First-principles data

Fe2CoPd (C2/m) | DFT-PBEsol | density of states within about 0.4 eV of the Fermi level 0.968 states/eV per atom | spin polarisation near the Fermi level -49.08 % | highest zone-centre vibration of the computed cell 310.8 cm⁻¹ | largest spin moment on one atom 2.718 μB
Ba2NiLi (R3m) | DFT-r2SCAN | volume 37.3 Å³/atom
KSrP (R-3m) | DFT (LDA) (remark: doubtful: it includes the strain energy of another functional's geometry) | formation energy -0.67 eV/atom
Ba2AuP (Fm-3m) | DFT-r2SCAN | lowest optical phonon at the zone centre (negative if imaginary) 63.59 cm⁻¹ | mean electronic relative permittivity 14.68 | long-wavelength refractive index (mean over directions) 3.832 | birefringence (extraordinary less ordinary index) 0.000
Cu2SnSiO6 (Pmm2), +1.5% shear strain between [100] and [010] | PBEsol+DMFT (remark: not the ground state) | calculated band gap 2.57 eV
NaAg2GaCl6 (R3) | DFT-PBEsol | mean electron effective mass 0.37 m_e
TaVPd2Al2 (P-4m2) | vdW-DF3-opt2 | bulk modulus 150 GPa
YIrInGa4 (P4/mmm) | DFT-PBEsol | bulk modulus 100 GPa
Mo3SSe3Te2 (P3m1) | r2SCAN+rVV10 | density of states within about 0.2 eV of the Fermi level 0.307 states/eV per atom
InAl4P4Sb (R3m) | optB88-vdW | mean electron effective mass 0.37 m_e
Mg2YPd2 (I4/mmm), on the lattice of Mg2YNi2 | PET-OMat-S (machine-learned potential) (remark: without LO-TO splitting) | highest zone-center phonon frequency 373 cm-1
C40 CrSi2 (P6222), +4.5% uniaxial strain along [11-20], other dimensions held | DD-r2SCANH | calculated smallest direct gap 0.911 eV; vs observed: unstrained CrSi2 (P6222): smallest direct gap 0.67 eV (optical absorption)
NaLuRuH6 (F-43m) | DFT-r2SCAN | static dielectric constant 12.4
Zr6AgP2 (P-62m) | MS2 | density of states within about 0.2 eV of the Fermi level 0.856 states/eV per atom
BiCuSeO (P4/nmm), at 3 GPa | PET-OMAD-S (machine-learned potential) | mean lattice thermal conductivity at 300 K 2.164 W/(m K) | lattice thermal conductivity across the c axis at 300 K 2.710 W/(m K) | lattice thermal conductivity along the c axis at 300 K 1.073 W/(m K) | mean lattice thermal conductivity at 300 K with a single isotope of each element 2.168 W/(m K); vs observed: BiCuSeO (P4/nmm) at ambient pressure: thermal conductivity 0.99 W/(m K); BiCuSeO (ZrCuSiAs type, P4/nmm): thermal conductivity 0.6 W/(m K) (298 K, undoped); BiCuSeO (P4/nmm) at ambient pressure: thermal conductivity 1.3 W/(m K) (polycrystal, 97.5% dense, 295 K, less the electrons' part, laser flash with Debye-model heat capacity)
LiCuGa2Se4 (I-42m), +1% uniaxial strain along [100] | DFT-HSE06 | calculated smallest direct gap 1.565 eV | energy relative to the unstrained cell 0.307 meV/atom | uniaxial stress, positive in tension 0.438 GPa
Zr2S (P63/mmc), -1.5% uniaxial strain along [0001] | DFT-r2SCAN | mean transverse strain 0.447 %
Ga3Pt2 (P-3m1) | DFT-HSE06 | lowest optical phonon at the zone centre (negative if imaginary) 84.21 cm⁻¹
Rh2O3(II)-type Ga2O3, +2% biaxial strain in the (100) plane, other dimensions held | DFT-PBEsol | static dielectric constant 18.6; vs observed: unstrained Ga2O3 (C2/m): static permittivity 10 (approximate)
YRuIr (Imma), +3% biaxial strain in the (001) plane, other dimensions held | PBEsol+DMFT | largest lasting moment of a d shell in the paramagnet 0.239 μB | largest instantaneous moment of a d shell 1.594 μB | mass enhancement of the quasiparticles 1.170
Mn2RhGe (P4/mmm) | DFT-r2SCAN (remark: without LO-TO splitting) | highest zone-center phonon frequency 268 cm-1
matlockite-type BaFCl, +2.4% shear strain between [001] and [110] | DFT-HSE06 (remark: without LO-TO splitting) | highest zone-center phonon frequency 279 cm-1
SiTe2 (I-42d), +0.8% uniaxial strain along [001] | WC | calculated band gap 1.01 eV
Hf5Mo (Cmmm) | DFT-HSE06 | calculated band gap 0.00 eV
CaMg2Sb2 (P-3m1) | DFT-PBEsol | bulk modulus 43 GPa
Ta5Nb3Au2 (Amm2) | DFT-r2SCAN | volume 17.8 Å³/atom
BiSb3S4TeSe (Cm) | PET-OMat-S+D3(BJ) (machine-learned potential) | shear modulus (Hill average) 16.09 GPa | Young's modulus (Hill average) 41.38 GPa | highest zone-centre vibration of the computed cell 253.6 cm⁻¹ | energy of mixing from BiSb3S4Te2 and BiSb3S4Se2 in the Cm structure 1.702 meV/atom | Poisson's ratio (Hill average) 0.286
SrSn2S3 (P-3m1) | TM | formation energy -1.05 eV/atom
Mg3HgRhNi (C2) | PET-OMat-S (machine-learned potential) | bulk modulus 53 GPa
Pb2HgSeTe2 (P1) | HSE12s | calculated smallest direct gap 1.324 eV | hole mass (harmonic mean over directions) 0.332 m_e
Cd3SnS3Se (R3m) | AM05 | calculated band gap 0.00 eV
BeCdHgS3 (Cm) | PET-OMAD-S+D3(BJ) (machine-learned potential) | volume 20.1 Å³/atom